First-principles data

We ran HSE06 on CsAg3Te2 (space group C2/m) and found that its calculated band gap E_g is 1.1 eV. When a V(Cl)^{0} center in tetragonal Ba2Zr6BCl17 (space group I4/m) is calculated with r²SCAN+rVV10, the total magnetic moment change ΔM upon vacancy formation is 0.96 μB. We ran BEEF-vdW, on RPBE's structures on the (010) surface of Hf2ZrSb (space group Cmcm) and found that its E_ads(H) from BEEF-vdW is -0.06 eV, its BEEF-vdW adsorption energy of OH is -1.54 eV and its ΔE_H* − ΔE_OH* (BEEF-vdW) is 1.49 eV. When tetragonal Zr2Pd3Cu (space group P4mm) is calculated with r2SCAN, the mean atomic volume is 17 Å³/atom. When tetragonal Nb5Se2 (space group I4/mmm) is calculated with rev-vdW-DF2, the mean atomic volume is 19 Å³/atom. When tetragonal Mg2ZnO3 (space group I4/mmm) is calculated with r2SCAN, the mean atomic volume is 9 Å³/atom. When tetragonal Ti3Te2 (space group I4/mmm) is calculated with r²SCAN+rVV10, the G is 33 GPa and the Young's modulus E is 82 GPa. We ran r2SCAN on CdBe4Te5 (space group I-4m2) and found that its magnetic moment per atom is 0.0 μB per atom. When cubic La3Au3Sb4 (space group I-43d) is calculated with HSE06, the calculated minimum direct band gap is 1.04 eV and the calculated band gap including spin-orbit coupling is 0.76 eV. As measured, La3Au3Sb4 (I-43d) has a smallest direct gap of 0.7 eV (polycrystal, optical reflectivity) and a band gap of 0.15 eV (polycrystal, optical reflectivity). We ran optB86b-vdW on tetragonal Nb2Te (space group P4/nmm) and found that its formation enthalpy is -0.3 eV/atom. When tetragonal CuGaSnS4 (space group P4_122) is calculated with r²SCAN+rVV10, the formation enthalpy is -0.6 eV/atom. We ran the study of a defect (r²SCAN+rVV10, against HSE06's band edges) on a B(C) center in monoclinic Ac(CN2)Cl (space group P2_1/m) and found that its ΔH_f of the defect at E_F = E_VBM + E_g/2 in its most favorable growth limit is 1.10 eV.